DFT results

We ran AM05 on Ti5Fe intermetallic (P4/mmm) and found that its theoretical bandgap energy is 0.00 eV.

We ran HISS on Mg3PtSi3Ge2 (P-62m) (at the lattice parameters of Mg3PtGa3Ge2) and found that its theoretical bandgap energy is 0.00 eV.

When PtS2 (R-3m) (-3.6% biaxial strain in the (0001) plane) is calculated with LDA (VWN), the theoretical bandgap energy is 0.70 eV. When unstrained PtS2 (P-3m1) is measured, the band gap is 0.95 eV (layer-type structure).

When Cu2SnS3 (Imm2) (-2% biaxial strain in the (001) plane) is calculated with DFT-HSE06 (remark: doubtful), the theoretical bandgap energy is 0.64 eV.

When the strontium ruthenium aluminum oxide Sr2RuAlO6 (Fm-3m) (+1.5% biaxial strain in (001), no Poisson relaxation) is calculated with HSE12s (remark: not the ground state), the theoretical bandgap energy is 2.32 eV.

When ordered Ti2Mo0.5W0.5C2 (Pm) (+1.5% (001) biaxial strain) is calculated with DFT-HSE06, the theoretical bandgap energy is 0.00 eV.

We ran r2SCAN+rVV10 on MgZrRu4 (F-43m) and found that its theoretical bandgap energy is 0.00 eV.

We ran r2SCAN+rVV10 on ZnIn2Te4 (zinc indium telluride) (I-4) (at the lattice parameters of CdIn2Te4) and found that its theoretical bandgap energy is 1.28 eV. In the lab, unstrained ZnIn2Te4 (I-4) shows a band gap of 1.4 eV (roughly, a direct gap, at an unstated temperature, by optical absorption).